CuSbCl4 [C2/m, No. 12]
functional: GGA-PBE
electron effective mass: 0.71 m0

Zn5Mg3SSe7 [Pm, No. 6], +1.5% isotropic strain within the (010) plane
functional: GGA-PBE
electron effective mass: 0.13 m0

Al2TeSe [R3m, No. 160]
functional: LDA
remark: doubtful
electron effective mass: 0.37 m0

YSbI6 [R3, No. 146]
functional: vdW-DF-cx
electron effective mass: 2.08 m0

AlScN2 [P-4m2, No. 115]
functional: GGA-PBEsol
electron effective mass: 0.61 m0

SnTiBa2O6 [P4/mmm, No. 123]
functional: GGA-PBEsol
remark: doubtful
electron effective mass: 0.65 m0

InAlO3 [R3c, No. 161], under an applied pressure of 15 GPa
functional: LDA
electron effective mass: 0.32 m0

Mg6S2SeTe3 [Cm, No. 8]
functional: GGA-PBEsol
electron effective mass: 0.20 m0

In2AlPAs2 [Cm], at 2 GPa
functional: GGA-PBE
electron effective mass: 0.05 m0

NbVLi2O6 [P4/m, No. 83]
functional: r²SCAN
remark: doubtful
electron effective mass: 0.54 m0

A-type La2O3, under uniaxial strain of -2% in the [0001] direction
functional: r2SCAN+D3(BJ)
electron effective mass: 1.25 m0

Zn3S2Se [P3m1, No. 156]
functional: r²SCAN
electron effective mass: 0.18 m0

wurtzite BN, under uniaxial strain of +1.2% in the [1-100] direction
functional: GGA-PBEsol
electron effective mass: 0.41 m0

Ti2HfPb3O9 [Cmmm, No. 65], under an applied pressure of 4 GPa
functional: r²SCAN
remark: doubtful
electron effective mass: 0.77 m0

Sn2GeSi3N8 [Pm], -2% biaxial strain in the (001) plane
functional: GGA-PBEsol
electron effective mass: 0.34 m0

wurtzite ZnSe, -1.5% isotropic strain within the (0001) plane
functional: LDA
electron effective mass: 0.09 m0
measured: unstrained ZnSe (F-43m): electron mass 0.14 m_e (298 K)

Zn2Ge2N3Cl3 [R3, No. 146]
functional: GGA-PBEsol
electron effective mass: 0.22 m0

ZnMgTe2 [P3m1, No. 156], +1.2% isotropic strain within the (0001) plane
functional: LDA
electron effective mass: 0.12 m0

Cs6OI4 [R-3c]
functional: LDA
electron effective mass: 0.30 m0

MoWS2Se2 [Pm, No. 6], +3% isotropic strain within the (001) plane
functional: vdW-DF-cx
electron effective mass: 0.43 m0

Al4PAs3 [Pmm2, No. 25], -0.8% isotropic strain within the (001) plane
functional: GGA-PBE
electron effective mass: 0.37 m0

Al3Cu2AgO6 [C2/m, No. 12], under biaxial strain of -1.5% in the (001) plane, other dimensions fixed
functional: revPBE+D3(BJ)
electron effective mass: 0.65 m0

Mo3WS3Se5 [P3m1, No. 156]
functional: GGA-PBE
electron effective mass: 0.62 m0

Ti2HfSiO8 [Pmmm, No. 47], under an applied pressure of 2.5 GPa
functional: LAK
electron effective mass: 1.08 m0

Mg2Sn3CdO6 [P4mm, No. 99]
functional: PBE+D3(BJ)
electron effective mass: 0.75 m0

TaLaCa2O6 [Pmm2, No. 25], under an applied pressure of 2 GPa
functional: GGA-PBEsol
electron effective mass: 0.57 m0

Ga2YSc2N5 [R3m, No. 160]
functional: GGA-PBEsol
electron effective mass: 0.41 m0

wurtzite ZnS [P63mc]
functional: GGA-PBE
electron effective mass: 0.17 m0
measured: electron mass 0.28 m_e (experimental value quoted from Madelung's 1992 compilation)

Ga2Al2P3As [Pm, No. 6], under uniaxial strain of -0.8% in the [100] direction
functional: r2SCAN+D4
electron effective mass: 0.30 m0

CuLu3S3Te2 [P-62m, No. 189]
functional: GGA-PBE
electron effective mass: 0.54 m0

TiSrO3 [R3m, No. 160], using the BaTiO3 cell parameters
functional: BLYP
electron effective mass: 1.97 m0
measured: TiSrO3 (Pm-3m): electron mass 1.5 mₑ (a cyclotron mass, at a low temperature, by quantum oscillations, on electron-doped single crystals)

ZrSiC2 [P3m1, No. 156]
functional: WC
electron effective mass: 0.53 m0